| formula | space group | method | bulk modulus K [GPa] | measured |
|---|---|---|---|---|
| Chevrel-phase Mo3Te4 | - | r2SCAN | 37 | - |
| CuCdVO4 | Cmcm | r2SCAN+U+rVV10 | 124 | - |
| MgCdTe2 | R3m | r2SCAN+rVV10 | 40 | - |
| spiroffite-type Co2O8Te3 | - | r2SCAN+U | 53 | bulk modulus = 40 GPa (powder, synchrotron X-ray diffraction in neon) |
| orthorhombic La2NiS | Cmcm | r2SCAN+rVV10 | 63 | - |
| trigonal AlCo2Ge2 | P-3m1 | r2SCAN | 153 | - |
| Li3Cr2VO6 | C2/m | r2SCAN | 136 | - |
| ZrPd2 | I4/mmm | r2SCAN | 162 | - |